Simulation summary

compound; symmetry; system; theory; mean atomic volume [Å3/atom]; experimental value
B2AlP2As; P3m1, no. 156; -1.2% uniaxial strain along [0001]; TPSS; 15.2; -
rock-salt indium monotelluride; -; at 4 GPa; r2SCAN+D3(BJ); 27.5; InTe (Fm-3m) at ambient pressure: volume = 29.22 Å³/atom (diffraction)
Mg14ZnSb; P-6m2, no. 187; -; r²SCAN; 21.8; -
YPb2TaO6; Amm2, no. 38; +3% uniaxial strain along [010]; PBE; 16.5; -
LiSb; P4/mmm, no. 123; -; PET-OMAD-S (machine-learned potential); 21.0; -
Ti4CdAlC2; P-6m2, no. 187; -1.6% biaxial strain in the (10-10) plane; PET-OMAD-S (machine-learned potential); 13.7; -
TaPbSe2; P-6m2, no. 187; at 2 GPa; r²SCAN; 23.9; TaPbSe2 (P-6m2) at ambient pressure: volume = 23.96 Å³/atom (diffraction)
Bi2S2Te; I41md; -; LDA; 29.7; -
TaNbC2; C2, no. 5; -; PBEsol; 11.0; -
Ti2SiGeO8; Imm2; -1% biaxial strain in the (001) plane; rigid-ion Morse (force field); 9.5; -
AgIn5Te8; C2, no. 5; at 1 GPa; PBEsol; 33.0; -
HfNbCr2Al2C2; P3m1; -; SevenNet-l3i5 (machine-learned potential); 13.7; -
Ta4N5; I4/m, no. 87; -; PBEsol; 11.0; -
ZrSiC2; R3m, no. 160; -; PBEsol; 13.2; -
shandite Ni3Pb2S2; -; +3% biaxial strain in the (0001) plane; SevenNet-l3i5 (machine-learned potential); 18.7; unstrained Ni3Pb2S2 (R-3m): volume = 17.51 Å³/atom (diffraction)
rutile-type manganese(II) fluoride; -; -; PBEsol; 12.8; volume = 13.11 Å³/atom (diffraction)
Rb2Co2As2O7; Imm2, no. 44; -; PBE+U; 19.6; -
InB7N8; Pmm2; -; PBE+D3(BJ); 10.3; -
rock-salt lanthanum nitride; -; -; PW91; 18.9; volume = 18.62 Å³/atom (diffraction)
AlB2-type tantalum diboride; -; -; WC; 9.1; volume = 8.93 Å³/atom (diffraction)
NiAgSn8; C222, no. 21; -; vdW-DF-cx; 24.5; -
RbMg2AsS; I-4m2, no. 119; -; PBE; 31.1; -
Ti3Ni3Al2; Pm, no. 6; -1% uniaxial strain along [001]; MEAM (force field); 13.8; -
WMoN; I41md, no. 109; +2% uniaxial strain along [110]; PBE; 12.2; -
SnSiO4; Imm2, no. 44; -; r²SCAN; 21.2; -
SnAl2GeO6; R3, no. 146; -; PBEsol; 10.2; -
lead zirconate (PbZrO3); P4mm, no. 99; -; LDA; 14.0; PbZrO3 (Pbam): volume = 14.25 Å³/atom (300 K, diffraction)
TeSe3; P4/mmm, no. 123; +0.8% uniaxial strain along [001]; r²SCAN; 24.9; -
indium (In); C2/m, no. 12; -; PBE; 27.6; In (I4/mmm): volume = 25.49 Å³/atom (diffraction)
nickel orthosilicate (Ni2SiO4); Fd-3m, no. 227; -2.4% biaxial strain in the (111) plane; PBEsol; 9.0; unstrained Ni2SiO4 (Fd-3m): volume = 9.30 Å³/atom (296 K, diffraction)
Al4SbPS3; P-6m2, no. 187; at 8 GPa; PBE; 19.2; -
InGaAlP3; Imm2, no. 44; -; PET-MAD-S 1.6 (machine-learned potential); 22.1; -